Computed values

Crystal	Space group	System	experiment	Theory	Result
monoclinic Zr2Ni2GeSi3	Pm, #6	using the Ti2Ni2GeSi3 cell parameters	-	WC	DOS within ~0.2 eV of E_F 0.543 states/eV per atom
rhombohedral NaInF4	R-3m, #166	-	-	PET-MAD-S 1.6 (machine-learned potential)	V/N 12.7 A^3/atom
hexagonal TaW3C2	P6_3/mmc, #194	-	-	CHGNet 0.3.0 (machine-learned potential)	V/N 12.9 A^3/atom
cubic LiZnAs	F-43m, #216	using the LiZnP cell parameters	unstrained LiZnAs (F-43m): band gap = 1.5 eV (direct)	GW (G₀W₀@PBE)	calculated direct band gap 1.869 eV
NiAs-type MgTe	P6_3/mmc, #194	-	MgTe (F-43m): band gap = 3.5 eV (quoted in the Experimental column of Table 1)	HSE06@PBE	calculated direct band gap 2.825 eV
A15 Mo3Ge	-	-	-	PBE	bulk modulus K 237 GPa
tetragonal ErMn4C4	P4_2/nmc, #137	-	-	PBE	length of lattice vector a 4.871 Å; lattice parameter c 6.986 Å
hexagonal AlB2N3	P6_3mc, #186	under biaxial strain of +0.5% in the (0001) plane	-	GW (G₀W₀@PBEsol)	calculated energy gap 5.34 eV
B1 ZnO	-	under biaxial strain of +0.8% in the (001) plane	unstrained ZnO (wurtzite, P63mc): hole mass = 0.59 m_e (single value)	PBEsol	hole effective mass (harmonic mean over directions) 0.751 mₑ; total energy per atom referenced to zero strain 0.773 meV atom⁻¹; average in-plane stress (σ_xx + σ_yy)/2 (tensile > 0) 1.713 GPa
rhombohedral InAlSn2O6	R3, #146	-	-	PBEsol	theoretical density 6.402 g/cm³; mean nearest-neighbour (NN) spacing 2.008 Å; length of lattice vector a 5.441 Å; lattice parameter c 14.42 Å; In-site bond length averaged over the 3 nearest neighbours 2.142 Å
tetragonal NbP	I4_1md, #109	at 2.5 GPa	-	MACE-MPA-0 (machine-learned potential)	min. optical phonon freq. at Γ (imag. as negative) 143.3 cm-1
orthorhombic AsSbSeTe2	Imm2, #44	-	-	PBE	formation enthalpy 0.05 eV/atom